1. As4SnS8 [No. 216], under 4.5 GPa pressure: PBEsol calculated band gap 0.43 eV
2. V2LiNaSe3S [No. 12]: r2SCAN+D3(BJ) m_h* (harmonic average over directions) 1.172 m_e
3. Mn2BaPSb [No. 107], ISPIN = 1: r2SCAN (remark: doubtful: it includes the strain energy of another functional's geometry) energy relative to the FM-initialized state 629.3 meV per Mn atom
4. PbCdZnSe3 [P3m1]: AM05 heat of formation -0.44 eV per atom
5. WV2C2 [No. 36]: TPSS electronic DOS in a window of about ±0.2 eV centered on the Fermi energy 0.546 states/eV per atom
6. ScLi4Sn [F-43m]: LDA electronic DOS in a window of about ±0.2 eV centered on the Fermi energy 0.858 states/eV per atom
7. ZrS [P4/nmm], -1% uniaxial strain along [100]: HSE12s electronic DOS in a window of about ±0.2 eV centered on the Fermi energy 0.504 states/eV per atom, average Fermi velocity 5.745 10⁵ m/s
8. Lu2MgB6 [No. 194]: r2SCAN electronic DOS in a window of about ±0.4 eV centered on the Fermi energy 0.243 states/eV per atom, energy per atom referenced to the P6/mmm-ordered phase with 67% unlike pairs 20.78 meV per atom
9. CdHgMgS3 [No. 156]: PBEsol heat of formation -0.73 eV per atom
10. In4Ti5 [No. 139]: PET-OMat-S (machine-learned potential) average volume per atom 19.4 Å^3/atom
11. AlGa2NAs2 [No. 156]: SevenNet-0 (machine-learned potential) lowest zone-centre optic mode frequency (negative when imaginary) 36.28 cm-1
12. Sc2Y5LaO12 [No. 1], under 6 GPa pressure: r2SCAN optical absorption threshold at 10 per micron 5.505 eV, reflectance at 589 nm 11.54 %, index of refraction at 589 nm 2.029, absorption index k at 589 nm 0.000, index of refraction at 193 nm 2.729, absorption index k at 193 nm 0.733
13. C4H6N4O3Se2 [P-1], at 3 GPa: r2SCAN+D3(BJ) average volume per atom 9.8 Å^3/atom
14. Ga7N2P5 [No. 119]: GFN1-xTB (tight binding) average volume per atom 19.6 Å^3/atom
15. In6S7 [No. 11]: r2SCAN average volume per atom 23.4 Å^3/atom; vs experiment: volume = 22.86 Å³/atom (diffraction)
16. Nb3W3Mo2 [Cmm2]: r2SCAN average volume per atom 16.5 Å^3/atom